{"formula": "Ac2NpO6", "sg": "Pnnm", "xc": "DFT-r2SCAN", "atomic volume [Å3/atom]": 20.1}
{"formula": "C20H20S2", "sg": "P-1", "xc": "r²SCAN+rVV10", "atomic volume [Å3/atom]": 9.3, "experiment": "volume 10.03 Å³/atom (300 K, diffraction)"}
{"formula": "Ba2SbSe3", "sg": "Immm", "xc": "r²SCAN+rVV10", "atomic volume [Å3/atom]": 32.5}
{"formula": "Mg3Au2In", "sg": "Pmc21", "xc": "DFT-r2SCAN", "atomic volume [Å3/atom]": 19.6}
{"formula": "CrV2MoO6", "sg": "R3", "xc": "r²SCAN+U", "atomic volume [Å3/atom]": 10.5}
{"formula": "Y4Pt3Ag", "sg": "R-3m", "xc": "DFT-r2SCAN", "atomic volume [Å3/atom]": 21.7}
{"formula": "V2Mn4Al3", "sg": "P-3m1", "xc": "DFT-r2SCAN", "atomic volume [Å3/atom]": 13.9}
{"formula": "CoNi2As4", "sg": "C2/m", "xc": "DFT-r2SCAN", "atomic volume [Å3/atom]": 14.8}